Calculated properties

When ZrNi4Ag (space group F-43m) (+2.4% biaxial strain in the (001) plane) is calculated with r²SCAN, the density of states within about 0.2 eV of the Fermi level is 0.638 states/eV per atom, the Drude plasma energy (mean over directions) is 3.596 eV, the Drude plasma energy (in the basal plane) is 3.535 eV, the Drude plasma energy (along c) is 3.716 eV, the resistivity times mean free path, ρλ (mean over directions) is 12.67 10⁻¹⁶ Ω m² and the resistivity times mean free path, ρλ (in the basal plane) is 13.04 10⁻¹⁶ Ω m².
We ran r²SCAN on Ga2ZnLa3 (space group P4/mmm, #123) and found that its density of states within about 0.2 eV of the Fermi level is 0.806 states/eV per atom, its shear modulus (Hill average) is 26.41 GPa, its Young's modulus (Hill average) is 67.82 GPa, its elastic constant C11 is 73.78 GPa, its elastic constant C12 is 38.38 GPa and its elastic constant C13 is 42.36 GPa.
We ran mBEEF on Ti3TaNi2 (space group Fmm2) (on the lattice of Zr3TaNi2) and found that its density of states within about 0.2 eV of the Fermi level is 1.433 states/eV per atom.
When TiHfAsP (space group P63mc, #186) is calculated with MS2, the density of states within about 0.2 eV of the Fermi level is 0.279 states/eV per atom.
When AlPt5 (space group P-62m, #189) (on the lattice of Pt5In) is calculated with r2SCAN+D3(BJ), the density of states within about 0.2 eV of the Fermi level is 0.977 states/eV per atom.
We ran WC on Hf4GaAlN2 (space group P-6m2) and found that its density of states within about 0.2 eV of the Fermi level is 0.317 states/eV per atom.
We ran r2SCAN+SOC on WNbB2 (space group Amm2, #38) and found that its density of states within about 0.2 eV of the Fermi level is 0.352 states/eV per atom, its mean Fermi velocity is 5.989 10⁵ m/s, its Drude plasma energy (mean over directions) is 6.082 eV and its resistivity times mean free path, ρλ (mean over directions) is 9.415 10⁻¹⁶ Ω m².
We ran TPSS on NiPt2W (space group I4/mmm, #139) and found that its density of states within about 0.2 eV of the Fermi level is 0.705 states/eV per atom and its mean Fermi velocity is 3.424 10⁵ m/s.
When AlCuPtTi (space group F-43m, #216) (on the lattice of TiNiCuAl) is calculated with r²SCAN, the density of states within about 0.2 eV of the Fermi level is 0.300 states/eV per atom, the mean Fermi velocity is 2.578 10⁵ m/s, the Drude plasma energy (mean over directions) is 1.503 eV and the resistivity times mean free path, ρλ (mean over directions) is 45.51 10⁻¹⁶ Ω m².
We ran PBEsol on Al3InN3As (space group P3m1, #156) and found that its density of states within about 0.2 eV of the Fermi level is 0.126 states/eV per atom.
When iron monoaluminide (space group Imma, #74) (at 4 GPa) is calculated with r2SCAN+SOC (remark: doubtful: the cells may differ in a second way, such as a distortion that only some of them made, so their differences needn't come from the stated change), the density of states within about 0.2 eV of the Fermi level is 0.677 states/eV per atom, the largest spin moment on one atom is 2.299 μB and the largest orbital moment on one atom, in size is 0.059 μB. Experiment gives FeAl (Pm-3m) at ambient pressure an ordered moment of 0 μB (for Fe).
We ran PBEsol on Ga6PdCe (space group P4/mmm, #123) (remark: doubtful) and found that its density of states within about 0.2 eV of the Fermi level is 1.010 states/eV per atom.